Calculated properties

| Compound | Space group | Functional | Result | experimental value |
|---|---|---|---|---|
| Y2PtAg | Pmc2_1, #26 | DFT-r2SCAN | elastic modulus c11 133 GPa; elastic modulus c12 80.1 GPa; elastic modulus c13 71.5 GPa; elastic modulus c22 124 GPa; elastic modulus c23 69.3 GPa; elastic modulus c33 112 GPa | - |
| La2Cu2P3 | C2/m, #12 | DFT-r2SCAN | imaginary part of the interband dielectric function at 0.5 eV 5.7; imaginary part of the interband dielectric function at 0.75 eV 11; imaginary part of the interband dielectric function at 1 eV 11; imaginary part of the interband dielectric function at 1.25 eV 15; imaginary part of the interband dielectric function at 1.5 eV 14; imaginary part of the interband dielectric function at 2 eV 13 | - |
| C13H14Cl2CoN2 | P21/m | r2SCAN+rVV10 | elastic modulus c44 1.3 GPa; elastic modulus c55 4.3 GPa; elastic modulus c66 5.0 GPa; elastic modulus c15 0.0 GPa; elastic modulus c25 -2.6 GPa; elastic modulus c35 3.1 GPa | - |
| Na3PSe3S | R3c | r2SCAN+SOC | spin splitting of the valence band 0.00 meV; α (VB spin splitting) 0.11 eV Å; spin-orbit-induced spin splitting in the conduction band 0.00 meV | - |
| Cr2Ir3Zn | P4/mmm, #123 | DFT-r2SCAN | imaginary part of the interband dielectric function at 0.5 eV 98; imaginary part of the interband dielectric function at 0.75 eV 71; imaginary part of the interband dielectric function at 1 eV 55; imaginary part of the interband dielectric function at 1.25 eV 44; imaginary part of the interband dielectric function at 1.5 eV 38; imaginary part of the interband dielectric function at 2 eV 31 | - |
| Tl3Ni2PaO6 | C2/m, #12 | DFT-HSE06 | computed Eg^dir 1.49 eV; computed energy gap including spin-orbit interaction 1.12 eV | - |
| cadmium metagermanate | C2/c, #15 | DFT-r2SCAN | number of 2p electrons per oxygen atom in filled states 5.1; O 2p-band center vs. VBM (occupied states) -2.49 eV | - |
| ZrRhZn | Cmcm, #63 | DFT-r2SCAN | volume 16.8 Å³ per atom | - |
| K3Na3N2O8 | Pbcn, #60 | DFT-r2SCAN | EFG tensor eigenvalue Vzz for N -0.132 ×10²¹ V/m²; asymmetry parameter η of the N EFG tensor 0.71; abs(CQ) for N 0.065 MHz; highest ν_NQR(N) 0.061 MHz | - |
| C9H6O3W | P2_1/m, #11 | DFT-HSE06 | computed band gap 3.55 eV | - |
| AgIrSbO6 | P-31c | DFT-r2SCAN | largest sphere-integrated spin magnetic moment 0.83 Bohr magnetons | - |
| Sc2Pt2Al | C2/c, #15 | DFT-r2SCAN | abs(CQ) for Al 8.01 MHz; highest ν_NQR(Al) 2.35 MHz | - |
| IrIn6Sb2 | P-62m, #189 | r2SCAN+rVV10 | heat of formation -0.10 eV atom⁻¹ | - |
| Rb2LiCu3F12 | R-3m, #166 | r2SCAN shifted to the HSE06 gap | lowest photon energy with direct absorption coefficient α_dir ≥ 1 μm⁻¹ 3.04 eV; computed absorption onset relative to the band gap 0.04 eV; lowest photon energy with direct absorption coefficient α_dir ≥ 10 μm⁻¹ 3.04 eV; α at 589 nm (direct transitions only) 0.00 per μm; theoretical maximum power conversion efficiency of a 0.5 μm thick solar cell from direct absorption 4.1 % | - |
| TaC2H6TeCl5 | Cmc2_1, #36 | r2SCAN+rVV10 | volume 17.3 Å³ per atom | volume = 17.25 Å³/atom (100 K, diffraction) |
| RaMnH9 | P6_3/mmc, #194 | DFT-r2SCAN | electron effective mass for density of states calculations 1.5 m_e; Nc at 300 K 4.6e+19 cm^-3; CB1–CB2 separation 0.97 eV; hole eff. mass 8.5 m_e; m*_DOS,h 21 m_e; valence band effective density of states Nv at 300 K 2.4e+21 cm^-3 | - |
| C16H14CoN2O5 | P-1, #2 | r2SCAN+rVV10 | total magnetic moment per atom 0.00 μB per atom | - |
| WCo5Ga4 | P4/mmm | DFT-r2SCAN | shear modulus μ 94.7 GPa; Young's modulus E 242 GPa; Poisson's ratio 0.28; density ρ 10.5 g/cm³; bulk modulus B 181 GPa; universal anisotropic index 1.0 | - |
| La6InSn2 | P-62m, #189 | DFT-r2SCAN | d ln μ/d ln V of the magnetic moment μ 0.32; bulk modulus B 43.6 GPa | - |
| Ti4InSn | C2/m, #12 | DFT-r2SCAN | elastic modulus c44 92.2 GPa; elastic modulus c55 73.2 GPa; elastic modulus c66 90.8 GPa; elastic modulus c15 -31.2 GPa; elastic modulus c25 -8.7 GPa; elastic modulus c35 39.2 GPa | - |
| LiMgTl | P63/mmc | DFT-r2SCAN | volume 20.6 Å³ per atom | - |
| Ta3Fe | P4/mmm, #123 | DFT-r2SCAN | D(EF) with spin-orbit interaction 0.58 per eV per atom; spin-orbit-corrected cohesive energy E_coh 6.80 eV atom⁻¹ | - |
| low-cristobalite gallium phosphate | - | r2SCAN+SOC | spin splitting of the valence band 0.00 meV; spin-orbit-induced spin splitting in the conduction band 0.00 meV | - |
| MgTiIn2 | P4/mmm, #123 | DFT-r2SCAN | elastic modulus c11 131 GPa; elastic modulus c12 31.3 GPa; elastic modulus c13 49.7 GPa; elastic modulus c33 124 GPa; elastic modulus c44 59.1 GPa; elastic modulus c66 57.2 GPa | - |